Simulation summary

CsTiSe2 [C2/c], -3% biaxial strain in the (100) plane, other dimensions held by r²SCAN => maximum local spin moment 0.874 Bohr magnetons, energy difference ΔE with respect to the unstrained lattice 11.04 meV atom⁻¹, average in-plane normal stress (+ tensile, − compressive) -1.601 GPa
Eu2Zn7Al [P-4m2] by PBEsol+SOC => maximum local spin moment 6.437 Bohr magnetons, magnitude of the largest atomic orbital magnetic moment 0.470 Bohr magnetons
MgV2ZrO6 [R3], spins ferromagnetic by HSE => maximum local spin moment 1.869 Bohr magnetons
MnGaNO [Pca21], fixed ZnGaNO cell by AK13 => maximum local spin moment 4.509 Bohr magnetons, median optical transition energy E_med 8.227 eV
CuFeO2 [P63/mmc], parallel spins by AM05+U (remark: doubtful: it relaxed to a cell whose proportions differ from the given one's by over 8%) => maximum local spin moment 4.365 Bohr magnetons; vs observed: CuFeO2 (delafosite, R-3m): ordered moment 4.4 μB (for Fe)
RaMnWO6 [P312], P = 6 GPa by r²SCAN => maximum local spin moment 2.807 Bohr magnetons
paramontroseite VO2, uniaxial ε_[001] = +2%, ε⊥ = 0 by HSE => maximum local spin moment 0.820 Bohr magnetons
Pu2O3 [P-3m1] by r²SCAN => maximum local spin moment 4.328 Bohr magnetons; vs observed: ordered moment 0.85 μB (β, hexagonal La2O3 type, for Pu)
CsCr5Se8 [C2/m], at 1.5 GPa by GGA-PBEsol => maximum local spin moment 2.939 Bohr magnetons
CmO2 [Fm-3m] by HSE => maximum local spin moment 6.026 Bohr magnetons
MnRe2O8 [P-3m1] by rVV10 (remark: not the ground state) => maximum local spin moment 4.148 Bohr magnetons
C8H12Cl4N4O2V2 [P-1] by HSE06+D3 => maximum local spin moment 1.049 Bohr magnetons
Mg2MoInO6 [R3] by r²SCAN => maximum local spin moment 0.853 Bohr magnetons
β-RbCrCl3 [C2/m] by rev-vdW-DF2 => maximum local spin moment 3.631 Bohr magnetons
α-NiMoO4 [C2/m], biaxially strained by +2.4% in the (100) plane, cell otherwise fixed by GGA-PBEsol => maximum local spin moment 1.536 Bohr magnetons, energy difference ΔE with respect to the unstrained lattice 13.66 meV atom⁻¹, average in-plane normal stress (+ tensile, − compressive) 7.160 GPa; vs observed: unstrained NiMoO4 (C2/m): ordered moment 1.45 μB (for Ni, 1.5 K, neutron powder diffraction)
LiPrS2 [R-3m] by PBEsol+SOC => maximum local spin moment 1.845 Bohr magnetons, magnitude of the largest atomic orbital magnetic moment 1.799 Bohr magnetons